Calculated properties

PBE run on Nd2O3 [P-3m1, no. 164], ISPIN = 1 finished: density ρ = 7.09 g/cm³ [experiment: Nd2O3 (hexagonal, P-3m1): density 7.28 g/cm³ (theoretical density)]
r2SCAN run on YCoB4 [Cmmm, no. 65] finished: net magnetization = 0.00 μ_B/atom
r²SCAN+rVV10 run on Ru2O5 [C2/c, no. 15] finished: calculated energy band gap = 0.00 eV
PBE run on VO2 [Fd-3m, no. 227] finished: V/N = 22.9 Å³/atom [experiment: VO2 (P21/c): volume 9.84 Å³/atom (diffraction)]
PBE run on Ti3Mo2Al3 [Pn-3m, no. 224] finished: net magnetization = 0.00 μ_B/atom
r²SCAN+rVV10 run on Mg(NH2)Br [C2221, no. 20] finished: V/N = 17.6 Å³/atom
r²SCAN+U run on AgMoO2F4 [C2/m, no. 12] finished: ΔH_f = -1.93 eV/atom
HSE06 run on ThO2 [P4/nmm, no. 129] finished: calculated energy band gap = 3.63 eV [experiment: ThO2 (fluorite (cubic), Fm-3m): band gap 5.4 eV (single crystal, spectroscopic ellipsometry)]
r²SCAN+D4 run on PCl3·H2O [P21, no. 4] finished: ΔH_f = -0.91 eV/atom
PBE run on monoclinic KClO3 [P21/m] finished: V/N = 18.9 Å³/atom [experiment: volume 17.05 Å³/atom (diffraction)]
r²SCAN+rVV10 run on AgGa2Cl8 [C2/m, no. 12] (remark: the magnetic order is undecided) finished: max. atomic moment = 0.38 μB, volume magnetization μ_0M = 0.00 T, FM stabilisation energy against the most favourable competing order = 0.0 meV per magnetic atom
HSE06 run on CuBS2 [Pmc21, no. 26] finished: calculated direct band gap = 2.46 eV [experiment: CuBS2 (I-42d): band gap 3.61 eV (powder, UV-Vis diffuse reflectance)]
r2SCAN run on HgPd2Te3 [P-3m1, no. 164] finished: net magnetization = 0.00 μ_B/atom
r2SCAN run on perovskite KUO3 finished: density ρ = 6.77 g/cm³, cohesive energy E_c = 6.17 eV/atom
r2SCAN run on As2S [C2/c, no. 15] finished: density ρ = 3.42 g/cm³, energy relative to the most stable decomposition products = 72 meV atom⁻¹, cohesive energy E_c = 2.94 eV/atom
r²SCANh run on CaHfO3 [Cmcm, no. 63] finished: calculated energy band gap = 4.50 eV
PBE run on ScRhSi2 [Pnma] finished: ΔH_f = -0.92 eV/atom
r²SCAN+rVV10 run on BaFe2Sb2 [I4/mmm, no. 139] finished: V/N = 25.4 Å³/atom
HSE06 run on SrCaGe [Pnma, no. 62] finished: calculated energy band gap = 0.86 eV
r²SCAN+rVV10 run on CaBiBr2 [P-3m1, no. 164] finished: ΔH_f = -1.69 eV/atom
r²SCANh run on K4TiMn2As4 [I-42m, no. 121] finished: calculated direct band gap = 1.44 eV, density ρ = 3.36 g/cm³
r²SCANh run on Mg3BN3 [P-6m2, no. 187] finished: calculated direct band gap = 2.55 eV, density ρ = 2.42 g/cm³, energy relative to the most stable decomposition products = 22 meV atom⁻¹ [experiment: Mg3BN3 (hexagonal, Mg3BN3(I), low-pressure phase, P63/mmc): density 2.4 g/cm³ (calculated from lattice parameters)]
r2SCAN run on LuMn5Bi6 [R-3m, no. 166] finished: V/N = 25.4 Å³/atom
r2SCAN run on Ta3RuC3 [P4/mmm, no. 123] finished: net magnetization = 0.00 μ_B/atom
a study of an altermagnet's splitting in HSE06 (with r²SCAN+U's k-mesh correction) run on NaMnCl3 [Pnma, no. 62] (remark: from a coarse k-mesh) finished: HSE06 mean altermagnetic band splitting = 0.011 eV
r2SCAN run on ThMnB4 [Pbam] finished: V/N = 10.8 Å³/atom
r²SCANh run on Li7N2Cl [Imm2, no. 44] finished: V/N = 10.1 Å³/atom
PBE+U run on Na2NiOsO6 [P21/c, no. 14] finished: density ρ = 5.68 g/cm³
r2SCAN run on FeAl(PO4)2 [C2, no. 5] finished: ΔH_f = -2.47 eV/atom
r2SCAN run on LaAlSiH [P4/nmm, no. 129] finished: calculated energy band gap = 0.00 eV
r2SCAN run on Ni5Rh4Pt [I41/a, no. 88] finished: calculated energy band gap = 0.00 eV
PBE0 run on RbLiBeF4 [Pna21, no. 33] finished: net magnetization = 0.00 μ_B/atom